Calculated properties

CsBr (P63/mmc, No. 194) | WC | computed energy band gap: 4.09 eV [experiment: CsBr (Pm-3m): band gap = 7.3 eV]
LaScGeO5 (C2/c, No. 15) | B3PW91 | computed energy band gap: 5.93 eV
NbIrTiAl (F-43m, No. 216) | vdW-DF-C09 (remark: not the ground state) | computed energy band gap: 0.00 eV
BaCuSi (P-6m2) | HSE06 | computed energy band gap: 0.00 eV
Pt5Rh (P-62m, No. 189) | HSE06 | computed energy band gap: 0.00 eV
Cu2CdSnSTe3 (Cm, No. 8), at p = 1 GPa | HSE06 | computed energy band gap: 0.82 eV
Mg2ZnCd2S5 (Imm2) | HSE06 | computed energy band gap: 3.02 eV
CdHg2ZnTe4 (P-4m2, No. 115), +2% (110) biaxial strain | B1WC | computed energy band gap: 0.53 eV
Co4AgRuAl4 (P2/m, No. 10) | HSEsol | computed energy band gap: 0.00 eV
SiSe2 (Cc, No. 9) | LDA | computed energy band gap: 1.77 eV [experiment: SiSe2 (phase not stated): band gap = 2.4 eV]
CdO (R3m, No. 160) | CAM-B3LYP | computed energy band gap: 3.94 eV [experiment: CdO (Fm-3m): optical gap = 2.5 eV (direct)]
ZnPS3 (R-3) | GW (G0W0@r2SCAN) | computed energy band gap: 3.59 eV [experiment: ZnPS3 (C2/m): band gap = 3.4 eV]
NaZnAsO4 (I-4, No. 82), uniaxial strain ε = +2% along [100] | r2SCAN | computed energy band gap: 3.65 eV
MgAl2GeN4 (I-42m, No. 121), +1.5% (100) biaxial strain | HSE06 | computed energy band gap: 4.52 eV
Ti2N2O (Cmc21, No. 36) | PBEsol | computed energy band gap: 2.12 eV
MgYSiGe2 (P3m1) | HSE06 | computed energy band gap: 0.00 eV
HfTiCSb (P-6m2, No. 187) | HSE03+SOC | computed energy band gap: 0.00 eV
Li2GaBS4 (I-4, No. 82), using the Li2ScBS4 cell parameters | BLYP | computed energy band gap: 3.21 eV
LiSbTe2 (P4mm, No. 99) | LDA (remark: doubtful: the gap is so narrow that the bands may be crossed or inverted) | computed energy band gap: 0.14 eV
Al2NP (Cm, No. 8) | LDA (remark: doubtful: the gap is so narrow that the bands may be crossed or inverted) | computed energy band gap: 0.14 eV
Lu2PbI2 (R-3m), -1.5% biaxial strain in the (0001) plane | optB88-vdW | computed energy band gap: 0.00 eV
CdGaAsS (R3m, No. 160), +2% (0001) biaxial strain, out-of-plane dimension fixed | HLE17 | computed energy band gap: 0.68 eV
IrSnTe (P21/c) | r2SCAN | computed energy band gap: 0.17 eV
Ba2AuO2F (R-3m, No. 166) | HSE06 | computed energy band gap: 3.50 eV
Cu4Hg2SiGeS8 (Pm) | LDA | computed energy band gap: 0.51 eV
Ga4N2AsSb (P3m1, No. 156) | TASK | computed energy band gap: 0.00 eV
LiCuGa2O4 (P-6m2, No. 187) | HSE06 | computed energy band gap: 2.19 eV
LuInTe2 (R3m, No. 160) | r2SCAN0 | computed energy band gap: 1.19 eV
TiTaSnSe6 (P3m1, No. 156) | vdW-DF-cx | computed energy band gap: 0.00 eV
MnO (Cmc21) | HSE06 (remark: doubtful: it relaxed to a cell whose proportions differ from the given one's by over 8%) | computed energy band gap: 1.95 eV [experiment: MnO (Fm-3m): band gap = 3.6 eV]
Rb2CN2 (C2/m, No. 12) | HSE06 | computed energy band gap: 4.08 eV
LaAgZn2Al (Imm2, No. 44) | SCAN | computed energy band gap: 0.00 eV